Simulation summary

1. Nb2InC in R3m: r2SCAN cell volume per atom 15.8 Å³/atom
2. cubic BaNbO₃: OFR2 cell volume per atom 13.6 Å³/atom [observed: volume 13.18 Å³/atom (diffraction)]
3. Ti5Ir in P4/mmm: PET-OMat-S (machine-learned potential) cell volume per atom 16.5 Å³/atom
4. NbPO₅ in #129, +1.6% biaxial strain in the (100) plane: r²SCAN+D3(BJ)-ATM strain energy 4.640 meV/atom, half-trace of the in-plane stress tensor (compression negative) 3.687 GPa
5. Mn₂Fe₄AlSn₅ in #71: MACE-MPA-0 (machine-learned potential) bulk modulus B0 92 GPa
6. β-NaN₃: WC enthalpy of formation -0.27 eV per atom [observed: formation enthalpy 21.71 kJ/mol (298.15 K, evaluated thermochemical data)]
7. Rb₂WO₂F₄ in #12, on the lattice of K2WO2F4: PBEsol lowest optical phonon frequency at Γ (imaginary shown as negative) 65.56 cm⁻¹, relative permittivity εr (electronic contribution, averaged over directions) 2.798, mean long-wavelength refractive index 1.673
8. Li₃MoSe₃F₃ in #146: r2SCAN (remark: doubtful: the gap is so narrow that the bands may be crossed or inverted) calculated min. direct gap 0.431 eV
9. ZnSiN₂ in #156: PBEsol C13 92.73 GPa, C33 404.8 GPa, C44 73.69 GPa, Poisson's ratio (Hill) 0.281, longitudinal sound speed in the polycrystalline material 8.030 km s⁻¹, isotropic aggregate VS 4.429 km s⁻¹
10. Ac₃LuO₆ in #8: HSE06 isotropic aggregate VS 1.990 km s⁻¹, ΘD (elastic) 255.4 K
11. GeSi₂ in #164, at 0.5 GPa: PBEsol on HSE06 bands+SOC (remark: doubtful) orientation-averaged electron mobility at 300 K 1327 cm² V⁻¹ s⁻¹, electron mobility perpendicular to the c axis at 300 K 1345 cm² V⁻¹ s⁻¹, c-axis component of the electron mobility tensor at 300 K 1293 cm² V⁻¹ s⁻¹, hole mobility at 300 K averaged over x, y and z 1297 cm² V⁻¹ s⁻¹, basal-plane μp at 300 K 1442 cm² V⁻¹ s⁻¹, c-axis hole mobility at 300 K 1005 cm² V⁻¹ s⁻¹
12. Na₃BiSe₄ in #65: r2SCAN (remark: doubtful: it relaxed to a cell whose proportions differ from the given one's by over 8%) electronic density of states near the Fermi level (within about 0.2 eV) 0.649 states/eV per atom
13. BeAg₂GeTe₃Se in #1, -1.5% biaxial strain in the (001) plane: PET-OMAD-S (machine-learned potential) cell volume per atom 26.2 Å³/atom
14. Hf₂PdAg₃ in #99: PBEsol electronic density of states near the Fermi level (within about 0.2 eV) 0.471 states/eV per atom, orientationally averaged unscreened plasma frequency 3.210 eV, in-plane Drude plasma frequency 3.693 eV, c-axis Drude plasma frequency 1.903 eV, orientation-averaged ρλ product 19.30 10⁻¹⁶ Ω m², ab-plane ρ × λ 14.12 10⁻¹⁶ Ω m²
15. NiMgZn₅ in #123, on the lattice of NiAgZn5: HSE06 calculated bandgap 0.00 eV
16. Al2Se2S in Cm: PBEsol+D3 (remark: doubtful: it includes the strain energy of another functional's geometry) enthalpy of formation -0.97 eV per atom
17. CrSi₂ in #70, +3% biaxial strain in the (001) plane: rev-vdW-DF2 strain energy 17.78 meV/atom, half-trace of the in-plane stress tensor (compression negative) 7.599 GPa
18. Ga₅P₄Sb in #160: HISS+SOC calculated min. direct gap 0.722 eV, orientationally averaged effective hole mass (harmonic average) 0.205 m₀
19. AuAs in #129, on the lattice of InAs: MS-PBEl electronic density of states near the Fermi level (within about 0.2 eV) 0.786 states/eV per atom, Fermi velocity averaged over the Fermi surface 4.695 10⁵ m/s
20. Fr₃HBrCl in #12: r²SCAN+D3(BJ)-ATM (remark: doubtful: it includes the strain energy of another functional's geometry) enthalpy of formation -1.50 eV per atom
21. Cu2Ga2SeTe3 in C2: PBEsol+D3(BJ) (remark: doubtful: the gap is so narrow that the bands may be inverted) orientationally averaged effective hole mass (harmonic average) 0.085 m₀
22. SrAlGaPo₄ in #23: PET-MAD-S 1.6 (machine-learned potential) bulk modulus B0 25 GPa
23. Ti6Nb2VZn3 in Cmmm, +2.4% biaxial strain in the (001) plane: r2SCAN maximum distance from V to its first-shell neighbors 3.279 Å, perpendicular strain ε⊥ along the (001) normal -3.085 %
24. CaScSb in #129: PBEsol electronic density of states near the Fermi level (within about 0.2 eV) 1.110 states/eV per atom, isotropic shear modulus μ (Hill approximation) 32.18 GPa, Young's modulus (Voigt–Reuss–Hill average) 80.08 GPa, C11 88.56 GPa, C12 31.80 GPa, C13 32.29 GPa
25. CsCd4P3 in P4/mmm: DD-r²SCANH calculated bandgap 1.17 eV
26. PdCuIn₄ in #97: HSE06 (remark: doubtful) electronic density of states near the Fermi level (within about 0.2 eV) 0.325 states/eV per atom
27. MgCoO₂ in #123: LDA+SOC (remark: not the ground state) magnetic moment 0.54 μ_B/atom
28. PbZn₄Te₅ in #44: GW (G0W0@r²SCAN) calculated min. direct gap 2.137 eV
29. TiNbV₂N₄ in #156: HSE06 enthalpy of formation -1.19 eV per atom
30. YTaO4 in Cmc21: OFR2 (remark: doubtful) orientationally averaged effective hole mass (harmonic average) 2.188 m₀
31. cubic ZrO₂: HSE06 cell volume per atom 10.9 Å³/atom [observed: volume 11.34 Å³/atom (diffraction)]
32. Cu₃TaSe₄ in #215: PBEsol bulk modulus B0 77 GPa